First-principles data

trigonal calcium magnesium antimonide (CaMg2Sb2) (space group P-3m1); mBJ; calculated band gap Eg 1.17 eV
antifluorite K2Te, -1% [001] uniaxial strain; DFT-r2SCAN; E(ε) − E(0) 0.284 meV atom⁻¹; σ (uniaxial, tension positive) -0.184 GPa
rhombohedral KNbO3 (space group R3m), +1% [0001] uniaxial strain; DFT-PBEsol; lattice parameter a 5.645 Å; c-axis lattice parameter 7.015 Å; mass density 4.633 g/cm3; average nearest-neighbor distance ⟨dNN⟩ 2.072 Å; minimum distance from Nb to its nearest neighbors 1.899 Å; distance from Nb to its farthest first-shell neighbor 2.123 Å [experiment: unstrained KNbO3 (distorted perovskite, Amm2): density 4.62 g/cm³]
tetragonal titanium niobium carbide (TiNbC2) (space group P4/mmm); DFT-PBE; volume 10.9 Å³/atom
tetragonal hafnium zirconium titanium nitride (HfZr2TiN4) (space group P4/mmm); DFT-PBEsol; volume 11.2 Å³/atom
L12 ScAl3 (space group Pm-3m); DFT-PBEsol; mass density 3.103 g/cm3; average nearest-neighbor distance ⟨dNN⟩ 2.877 Å; lattice parameter a 4.069 Å; average of the 12 shortest interatomic distances from the Al site 2.877 Å [experiment: density 3.032 g/cm³ (X-ray density), a = 4.104 Å (cubic)]
trigonal Pt2CuAl intermetallic (space group P3m1); DFT-PBEsol; incompressibility 205 GPa
zinc-blende SZn, +2% isotropic strain within the (001) plane; GW (G₀W₀@PBE); calculated band gap Eg 3.21 eV [experiment: unstrained SZn (sphalerite, F-43m): band gap 3.54 eV (298 K)]
HgTe (space group F-43m), at 8 GPa; PBEsol+D3(BJ); calculated band gap Eg 0.00 eV [experiment: HgTe (F-43m) at ambient pressure: band gap 0.0 eV (300 K)]
cubic Rb (space group Im-3m), ε_biax = +1.6% in the (001) plane, all other strains zero; DFT-r2SCAN; 300 K lattice-scattering resistivity in the basal plane 5.933 uOhm cm; phonon contribution to the c-axis resistivity at 300 K 5.952 uOhm cm; EPC constant λ 0.110; conduction-electron mean free path at 300 K 45.82 nm [experiment: unstrained Rb (Im-3m): resistivity 12.5 μΩ cm (DC)]
tetragonal CaGeLi2O4 (space group I-42m), +1.5% isotropic strain within the (001) plane; DFT-PBEsol; polycrystalline shear modulus in the Voigt-Reuss-Hill approximation 49.31 GPa; polycrystalline Young's modulus (Hill) 124.4 GPa; elastic stiffness coefficient c11 203.9 GPa; elastic stiffness coefficient c12 34.28 GPa; elastic stiffness coefficient c13 60.14 GPa
cubic Al4PSb3 (space group P-43m); PET-MAD-S 1.6+D3(BJ) (machine-learned potential); formation energy -0.29 eV/atom
trigonal Al3NP2 (space group P3m1); PET-OMat-S (machine-learned potential); elastic stiffness coefficient c44 42.81 GPa; isotropic Poisson ratio (VRH) 0.294; Vickers hardness (empirical model) 6.852 GPa; longitudinal wave speed cL in a polycrystal 7.842 km s⁻¹; transverse wave speed cT in a polycrystalline solid 4.237 km s⁻¹; Debye temperature ΘD from the average sound velocity 545.6 K
Mo3ZrN4 (space group P-6m2); DFT-PBEsol (remark: without LO-TO splitting); highest phonon wavenumber at q = 0 (without LO–TO splitting) 661 cm^-1
hexagonal GeLaSi (space group P63/mmc); DFT-PBEsol; mass density 5.997 g/cm3; average nearest-neighbor distance ⟨dNN⟩ 2.718 Å; lattice parameter a 4.254 Å; c-axis lattice parameter 8.466 Å; average of the 3 shortest interatomic distances from the Ge site 2.456 Å
zinc-blende AsB, +3% isotropic strain within the (001) plane; PBE+D3(BJ); calculated minimum direct band gap 2.834 eV [experiment: unstrained AsB (zinc blende, F-43m): smallest direct gap 4.12 eV (300 K, spectroscopic ellipsometry)]